Computed values

CoNiGe2 (cobalt nickel germanide) in Pmc2_1, -1.5% biaxial strain parallel to (100) by DFT (PBE) -> computed energy band gap 0.00 eV
hafnium oxide (HfO2) in P6_422 by HSE06@PBE -> computed energy band gap 5.98 eV [expt.: HfO2 (monoclinic, P21/c): band gap 5.8 eV]
α-magnesium sulfate, uniaxial strain ε = -1.5% along [010] by DFT (r2SCAN) -> computed energy band gap 6.70 eV
2H-chromium diselenide, -1% biaxial strain parallel to (0001) by PBE0 -> computed energy band gap 1.98 eV [expt.: CrSe2 (1H (trigonal prismatic) monolayer, P63/mmc): band gap 0.75 eV (monolayer, film, nanostructure, scanning tunneling spectroscopy)]
1T-tin diselenide, +1.8% shear, axes [1-100] and [0001] by rev-vdW-DF2 -> computed energy band gap 0.29 eV [expt.: unstrained SnSe2 (CdI2 type, P-3m1): band gap 1.03 eV (single crystal, 77 K, indirect, forbidden transitions, phonon energy ignored, optical absorption edge)]
NaMgHI2 in P2/m by HSE06@PBE -> computed energy band gap 3.21 eV
Al4Te2SeS in P3m1, -0.8% biaxial strain parallel to (0001) by DFT (LDA) -> computed energy band gap 0.80 eV
SrHfO3 in Amm2 by GW (G0W0@PBE) -> computed energy band gap 5.39 eV [expt.: SrHfO3 (cubic perovskite, Pm-3m): band gap 6.1 eV]
Re2SSeTe2 in P3m1, at the lattice parameters of W2SSeTe2 by TPSS -> computed energy band gap 0.00 eV
V4GeS8 in F-43m by hybrid DFT (HSE06) -> computed energy band gap 0.00 eV [expt.: band gap 0.35 eV (cubic lacunar spinel, single crystal, 300 K, infrared reflectivity)]
GaAl4P3As2 in Imm2, +3% biaxial strain in the (001) plane, other dimensions held by PBE0@PBE -> computed energy band gap 2.75 eV
MnI2, sheet by DFT (PBEsol) (remark: not the ground state) -> computed energy band gap 0.89 eV
zinc oxide (ZnO) in P6_3mc by DFT (PBEsol) -> computed energy band gap 0.63 eV [expt.: ZnO (phase not stated): band gap 3.37 eV (intrinsic ZnO)]
intermetallic Cu6GaSn in Pmm2 by PBEsol+D3(BJ) -> computed energy band gap 0.00 eV
ferroelectric lithium niobate by GW (G0W0@PBEsol) -> computed energy band gap 5.18 eV [expt.: band gap 4.0 eV (trigonal)]
Zn3SSe2 in P4/nmm by rev-vdW-DF2 -> computed energy band gap 1.57 eV
K2NiF4-type K2MgF4 by DFT (PBE) -> computed energy band gap 6.73 eV
zinc silicon nitride (ZnSiN2) in P3m1, +2% uniaxial deformation along [0001], cell otherwise fixed by DFT (PBEsol) -> computed energy band gap 0.62 eV
coesite (silica), +0.75% biaxial strain parallel to (001) by HSE06@PBE -> computed energy band gap 7.63 eV [expt.: unstrained SiO2 (amorphous, fused silica): band gap 9.0 eV (298 K)]
ordered Hf0.75Zr0.25N in Imm2, uniaxial strain ε = +2% along [010] by DFT (LDA) -> computed energy band gap 0.00 eV
Mg2SnGeO6 in R3 by PBE+D3(BJ) -> computed energy band gap 2.67 eV
HfVSi4 (hafnium vanadium silicide) in Amm2, +4.5% shear, axes [100] and [010] by DFT (PBE) -> computed energy band gap 0.00 eV
wurtzite aluminum phosphide by hybrid DFT (HSE06) -> computed energy band gap 2.86 eV [expt.: AlP (F-43m): band gap 2.45 eV (300 K)]
Nb3Mo3C2N4 in P-3m1 by DFT (PBE) -> computed energy band gap 0.00 eV